Simulation summary

compound  symmetry  system  functional  remark  magnetic moment [μB per atom]  expt.
TmCd3  Pm-3m  -  r²SCAN  -  0.34  -
tetragonal TaNbRu2Co2Al2  #115  SL with (m, n) = (2, 2)  LDA+SOC  -  0.19  -
Ni3Li  Pm-3m  -  LAK  -  0.41  -
Mn2Ga2Se5  -  sheet, two layers, parallel, Se over Ga  LDA  -  1.05  -
hexagonal iron germanide  -  -  optB86b-vdW  -  0.63  FeGe (B20, P213): saturation moment per atom = 0.5 μB (bulk, field-saturated helimagnet)
tetragonal Mn2FeIr2CoAl2  #115  -  HISS  -  1.58  -
Mn2SSe2  -  2D slab, parallel bilayer, Se-on-S stacking  SOGGA  -  1.55  -
orthorhombic FeNiPd3Au  #51  SL with (m, n) = (2, 2)  PBEsol  -  0.77  -
tetragonal Mn2Rh2Co2AlGa  #115  SL with (m, n) = (1, 1)  LDA  -  1.01  -
TiCo2Pt  P4/mmm  -  BEEF-vdW  -  0.43  -
trigonal Sr2MnZnO2SeS  #156  SL with (m, n) = (1, 1)  rSCAN  -  0.62  -
CeCuOS  P4/nmm  -  HSE06  -  0.25  -
cubic CrFeGe2  #225  -  MS-PBEl  doubtful  0.52  -
cubic NbRuCoAl  #216  -  r²SCAN  -  0.25  -
orthorhombic Co3Ni3Cu2  #31  SL with (m, n) = (2, 2)  PBEsol  -  0.82  -
TaCo2Al  Fm-3m  -  LDA  -  0.27  saturation moment per atom = 0.375 μB
CoRhPt4  Cmmm  1 + 1 superlattice  r²SCAN  -  0.68  -
tetragonal Pd2Pt2NiCu3  #99  SL with (m, n) = (1, 1)  r²SCAN  -  0.23  -
trigonal FePdNi4  #164  SL with (m, n) = (2, 2)  PBEsol+SOC  -  0.90  -
tetragonal IrCoGe  #129  -  LDA  -  0.36  -
rhombohedral K2FeRuO6  #166  SL with (m, n) = (2, 2)  OFR2  -  0.37  -
tetragonal Mn2FeAl  #123  -  PBEsol  -  1.34  -
hexagonal Co10CuPd  #187  SL with (m, n) = (1, 1)  r²SCAN  -  1.50  -
cubic NbCo4Cu  #216  -  WC  -  0.43  -